Calculated properties

Calculations on B20 nickel monosilicide (uniaxial strain ∥ [111]: -1.2%) with HSEsol yield a V/N of 10.8 Å³/atom. Experiment gives unstrained NiSi (Pnma) a volume of 12.09 Å³/atom (diffraction).

With MACE-MPA-0 (machine-learned potential), we obtain for rhombohedral Ag2SrCdCl6 (R3) a G_VRH of 6.34 GPa, an E_Hill of 17.93 GPa, a stiffness matrix element C11 of 47.27 GPa, a stiffness matrix element C12 of 30.21 GPa, a stiffness matrix element C13 of 28.30 GPa and a stiffness matrix element C33 of 44.26 GPa.

Calculations on rhombohedral ordered In0.5Ga0.5Se (R3m) with TASK yield a theoretical VBM–CBM gap of 1.68 eV.

Calculations on trigonal InGa5As3Sb3 (P3m1) with r²SCAN (remark: without LO-TO splitting) yield an ω_max(Γ) of 254 cm⁻¹.

With HSE06, we obtain for tetragonal BaNiGe (P4/nmm) (lattice parameters set to CaNiGe values) a theoretical VBM–CBM gap of 0.00 eV.

With HSE12, we obtain for trigonal Ga3P2As (P3m1) a theoretical VBM–CBM gap of 2.31 eV.

With OFR2, we obtain for orthorhombic PdNiAuIn (Pmmm) (-1% equibiaxial strain in (001)) a theoretical VBM–CBM gap of 0.00 eV.

Calculations on ZrAuCu4 (F-43m) (-1.6% biaxial strain in the (111) plane) with HSE06 yield a N(E) within ~0.2 eV of EF of 0.414 states/eV per atom, an E_strained − E_unstrained of 6.683 meV/atom and an avg. in-plane stress (+ = tension) of -4.855 GPa.

With PBEsol, we obtain for tetragonal Mg5PdAl (P4/mmm) a N(E) within ~0.2 eV of EF of 0.335 states/eV per atom.

Calculations on rhombohedral La3Au3Sb2AsH3 (R3) with PET-MAD-S 1.6 (machine-learned potential) yield a V/N of 20.2 Å³/atom.

With optB88-vdW, we obtain for orthorhombic Zr2Nb2CO3 (Cmmm) a N(E) within ~0.2 eV of EF of 0.395 states/eV per atom.

With r²SCAN+SOC, we obtain for monoclinic Pt2Cu2AsPS4 (Cm) (at 4 GPa) a V/N of 16.5 Å³/atom.

With LDA (VWN), we obtain for hexagonal Pd3Cu (P6_3/mmc) a theoretical VBM–CBM gap of 0.00 eV.

With PET-OMAD-S (machine-learned potential), we obtain for tetragonal HfZr4Cu (P4/mmm) a formation energy of -0.04 eV per atom.

With PET-MAD-S 1.6 (machine-learned potential), we obtain for rhombohedral ordered In0.6Al0.4P0.2As0.8 (R3m) a min. optical phonon freq. at Γ (imag. as negative) of 35.24 cm⁻¹.

Calculations on rhombohedral InBNP (R3m) (at 15 GPa) with HSEsol yield a V/N of 12.4 Å³/atom.

With HISS, we obtain for La4Ga2Al4SnGe (Imm2) a theoretical VBM–CBM gap of 0.00 eV.

Calculations on trigonal ordered PtSe1.2Te0.8 (P3m1) (uniaxial strain ∥ [11-20]: +2.25%) with rVV10 yield a V/N of 23.6 Å³/atom.

Calculations on LuCoPO (P4/nmm) (+1.5% biaxial strain in the (001) plane, other dimensions held) with r²SCAN yield a N(E) within ~0.2 eV of EF of 0.213 states/eV per atom, a spin polarisation near the Fermi level of 31.46 %, a maximum local spin moment of 0.580 μ_B, an E_strained − E_unstrained of 6.317 meV/atom and an avg. in-plane stress (+ = tension) of 4.764 GPa.

With TPSS, we obtain for SrIr2Si2 (I4/mmm) a N(E) within ~0.2 eV of EF of 0.275 states/eV per atom.

Calculations on cubic Cs2OsZnC6N6 (Fm-3m) with PBEsol yield a formation energy of -0.16 eV per atom.

Calculations on BaZnO2 (R-3m) with PET-OMAD-S (machine-learned potential) yield an average κL at 300 K of 6.513 W/mK, a basal-plane (⊥ c) lattice thermal conductivity at T = 300 K of 5.863 W/mK, a c-axis component of the lattice thermal conductivity tensor at 300 K of 7.812 W/mK and an average lattice thermal conductivity of the isotopically pure crystal at 300 K of 6.558 W/mK.

Calculations on orthorhombic ordered K0.5Rb0.5AgO2 (Amm2) with LDA yield a V/N of 18.3 Å³/atom.

Calculations on trigonal MgPbSnS3 (P3m1) with PET-OMat-S (machine-learned potential) yield a V/N of 23.2 Å³/atom.